Calculated properties

At the HISS+SOC level, monoclinic K<sub>2</sub>GaScO<sub>4</sub> (#10) shows a calculated VBM–CBM gap of 6.1 eV.
According to r²SCAN+D4, orthorhombic Cs<sub>2</sub>MgI<sub>3</sub>Cl (#71) (remark: doubtful) has a hole eff. mass (directional harmonic avg.) of 4.196 mₑ.
According to r2SCAN, tetragonal MnBeZn<sub>2</sub>O<sub>4</sub> (#121) (remark: without LO-TO splitting) has a maximum zone-center phonon frequency (no LO-TO splitting) of 664 cm⁻¹.
At the PET-OMAD-S (machine-learned potential) level, rhombohedral Pd<sub>3</sub>PtAs<sub>8</sub> (#148) shows a B<sub>0</sub> of 124 GPa.
According to PET-OMat-S (machine-learned potential), tetragonal MgScCu (#107) has a lowest zone-center optical phonon frequency (negative if imaginary) of 175.0 cm⁻¹.
According to PET-OMat-S (machine-learned potential), monoclinic Cd<sub>4</sub>MgHgSe<sub>5</sub>Te (#8) has a G<sub>H</sub> of 14.45 GPa, a Hill-averaged Young's modulus of 38.86 GPa, an isotropic Poisson ratio (VRH) of 0.345, a longitudinal sound speed in the polycrystalline material of 3.358 km s⁻¹, a polycrystalline transverse sound velocity of 1.635 km s⁻¹ and a Θ<sub>D</sub> (elastic) of 174.8 K.
According to r2SCAN, monoclinic KNaTeBr<sub>2</sub>Cl<sub>4</sub> (#5) has a highest phonon frequency at q = 0 for the cell used in the calculation of 263.2 cm⁻¹ and a mixing energy relative to KNaTeBr<sub>6</sub> and KNaTeCl<sub>6</sub> in the P312 structure of -1.047 meV atom⁻¹.
At the r2SCAN level, stannite Cu<sub>2</sub>CdSnS<sub>4</sub> (#121) (+1.2% uniaxial strain along [001]) shows an a-axis lattice constant of 5.557 Å, a c lattice constant of 11.01 Å, a density of 4.752 g/cm3, a mean distance to the closest neighbouring atom of 2.358 Å, a minimum distance from Cu to its nearest neighbors of 2.313 Å and a longest Cu–X distance (X = first-shell neighbor) of 2.313 Å. When unstrained Cu2CdSnS4 (tetragonal, I-42m) is measured, a = 5.586 Å and the density is 4.75 g/cm³ (experimental).
At the LDA level, CsKNa3H5 (Cm) shows a hole eff. mass (directional harmonic avg.) of 0.836 mₑ.
According to HSE06, hexagonal VWSe<sub>2</sub>Te<sub>2</sub> (#187) (remark: doubtful: it includes the strain energy of another functional's geometry) has a heat of formation of -0.5 eV per atom.
According to PBEsol, orthorhombic SrO<sub>2</sub> (#63) has an a-axis lattice constant of 5.158 Å, a lattice parameter b of 8.150 Å, a c lattice constant of 4.859 Å, a density of 3.889 g/cm3, a mean distance to the closest neighbouring atom of 1.817 Å and an average bond length from Sr to its 8 closest atoms of 2.525 Å. In experiments on SrO2 (tetragonal, I4/mmm), the density is 4.78 g/cm³ (298 K).
According to WC, wurtzite BP (P63mc) (remark: without LO-TO splitting) has a maximum zone-center phonon frequency (no LO-TO splitting) of 818 cm⁻¹. In experiments on BP (zinc blende, F-43m), the highest zone-centre phonon is 794 cm⁻¹ (300 K, Raman scattering).
At the r²SCAN+rVV10+SOC level, tetragonal Rb<sub>2</sub>PbF<sub>2</sub>Cl<sub>2</sub> (#139) shows a hole eff. mass (directional harmonic avg.) of 0.597 mₑ.
At the PBEsol level, BeZn3Te2S2 (C2) shows a heat of formation of -0.6 eV per atom.
According to HSE06, CsScO2 (R-3m) has a calculated VBM–CBM gap of 3.6 eV.
According to HSE06+D3(BJ), trigonal Sn<sub>3</sub>S<sub>5</sub>Se (#157) (-1.5% biaxial strain in the (0001) plane) has a V/N of 22 Å³ per atom.